PET-MAD-S 1.6 (machine-learned potential) predicts that Ta3Br8 [P-3m1] (remark: doubtful: it includes the strain energy of another functional's geometry) has a formation enthalpy of -1.13 eV atom⁻¹.

PBEsol gives a Cu3Au-type VPt$_3$(1 1 1) slab (t$_{film}$ = 11.3 Å) a vacuum work function of 5.33 eV.

PBE predicts that a Hf$_5$CN$_4$(1 1 0) slab [I4/m] (t$_{film}$ = 15.3 Å) has a surface formation energy of 2.05 J/m^2.

HSE06@PBE gives reidite (ZrSiO$_4$) a calculated direct gap E$_g$,dir of 6.534 eV.

PBEsol+D3(BJ) gives Al2Se3 [Cc] a calculated largest E$_g$ near the Fermi energy of 1.830 eV and a calculated E$_{gap}$ (HOMO-LUMO) of 1.830 eV. Experimentally, Al2Se3 (Cc) has a band gap of 3.1 eV (α, monoclinic).

LAK gives Rh [Fm-3m] a density of states within about 0.4 eV of the Fermi energy of 1.471 states/eV per atom.

r²SCAN+rVV10 gives P replacing O (1-fold site) in ordered Zn$_2$Sn$_{0.5}$Si$_{0.5}$O$_4$ [F$\bar{4}$3m] (1 in every 32 substituted) (remark: doubtful: it includes the strain energy of another functional's geometry) an energy of substitution of 5.95 eV.

PBE predicts that a neutral O vacancy (next to 3 Mg and 3 Zn) in ordered Mg$_{0.75}$Zn$_{0.25}$O [R$\bar{3}$m] (cell size N$_{atoms}$ = 32) has an avg. 1NN radial relaxation around the defect (+ outward, − inward) of -0.037 Å and a maximum host-atom displacement of 0.133 Å.

HSEsol predicts that a sheet of ordered GeAs$_{0.5}$P$_{0.5}$ has a calculated energy gap of 2.12 eV.

PBE gives a MgCd$_2$S$_3$(0 1 0) slab [Imm2] (t$_{film}$ = 12.2 Å) (remark: doubtful: it includes the strain energy of another functional's geometry) a surface formation energy of 0.40 J/m^2.

LDA gives ZnTe [F$\bar{4}$3m] a lattice constant a of 5.973 Å, a ρ of 6.014 g/cm^3, an average nearest-neighbour interatomic distance of 2.587 Å and a shortest nearest-neighbor distance of 2.587 Å. In experiments on ZnTe (F-43m), a = 6.106 Å (zincblende) and the density is 5.636 g/cm³ (cubic, single crystal, 298 K).

WC gives Sb replacing Se in MnSe$_2$O$_6$ [P2$_1$/c] (dopant: Sb, 25%) (remark: doubtful) a calculated largest E$_g$ near the Fermi energy of 0.671 eV.

MACE-MPA-0 (machine-learned potential) predicts that Ti2MnB6 [R-3m] has a formation enthalpy of -0.80 eV atom⁻¹.

r²SCAN+rVV10 predicts that the (100) surface of TiSi [Cmmm] (5.4 Å film) has a density of states within about 0.2 eV of the Fermi energy of 0.825 states/eV per atom.

PBEsol gives SnSi$_2$C$_3$ [Cmc2$_1$] a one-third of the trace of the high-frequency dielectric tensor of 8.238.

AM05 predicts that Ti$_2$Rh [I4/mcm] has a density of states within about 0.4 eV of the Fermi energy of 1.493 states/eV per atom.

HSE06@PBE gives ordered Mg$_{0.25}$Zn$_{0.75}$O [P3m1] a calculated largest E$_g$ near the Fermi energy of 2.894 eV and a calculated E$_{gap}$ (HOMO-LUMO) of 2.894 eV. Experimentally, Mg0.25Zn0.75O (alloy, wurtzite, P63mc) has a band gap of 3.8 eV (film, 300 K, optical absorption).

PBEsol predicts that an AgAl(11$\bar{2}$0) slab [P$\bar{6}$m2] (t$_{film}$ = 7.3 Å) has a surface formation energy of 1.03 J/m^2.

PBE+D3 gives a neutral O vacancy (site 1 of 4) in GeSiO4 [P21] (24-atom cell, from the pure elements) (remark: doubtful: it includes the strain energy of another functional's geometry) a formation enthalpy of 2.90 eV.

optB86b-vdW predicts that the (110) surface of RuZnB4 [Pmm2] (9.8 Å film) (remark: doubtful: it includes the strain energy of another functional's geometry) has a surface formation energy of 1.34 J/m^2.

PBE gives a CdAs(0 0 1) slab [Pbca] (t$_{film}$ = 8.2 Å) a calculated direct gap E$_g$,dir of 0.747 eV.

r2SCAN predicts that a sheet of ordered GaSe$_{0.5}$S$_{0.5}$ has a lattice constant a of 3.679 Å and a thickness t measured between outermost atomic centres of 4.667 Å.

PBEsol gives the (100) surface of W5Mo2 [Fmmm] (6.3 Å film) (remark: doubtful: the cells may differ in a second way, such as a distortion that only some of them made, so their differences needn't come from the stated change) a surface formation energy of 4.02 J/m^2.

PBE predicts that a delta-TiN(0 0 1) slab (t$_{film}$ = 12.7 Å) has a surface formation energy of 1.20 J/m^2.

PBE gives Pb replacing Tl in Tl$_2$PdCl$_4$ [P4/mmm] (1 in every 8 substituted) a lattice constant a of 7.185 Å, a length of lattice vector c of 4.263 Å, an average of the 8 shortest interatomic distances from the doping site of 3.084 Å and a relative variation of the volume per atom of -3.359 %.

r2SCAN predicts that rhombohedral MgGeTi2O6 [R3, No. 146] has an average volume per atom of 11.0 A^3/atom.

HSE06@PBE gives BeCd$_2$HgSe$_4$ [Pm] a calculated energy gap of 1.13 eV.

PET-MAD-S 1.6 (machine-learned potential) gives InGaAlP$_3$ [P3m1] a compression modulus of 74 GPa.

SevenNet-l3i5 (machine-learned potential) gives YScN$_2$ [P4/mmm] a lowest q = 0 optical phonon frequency ν$_{opt}$ (minus sign if imaginary) of 142.1 1/cm.

PBE predicts that Ga substituting for Mg in wurtzite MgTe [P63mc] (1 in 18) has a lattice constant a of 4.614 Å, a length of lattice vector c of 7.500 Å, an average of the 4 shortest interatomic distances from the doping site of 2.854 Å and a relative variation of the volume per atom of 0.280 %.

RPBE gives a MnP(1 0 0) slab [Pnma] (t$_{film}$ = 5.1 Å) a vacuum work function of 4.71 eV.

PBE gives A15 Nb$_3$Ir a density of states within about 0.4 eV of the Fermi energy of 0.757 states/eV per atom.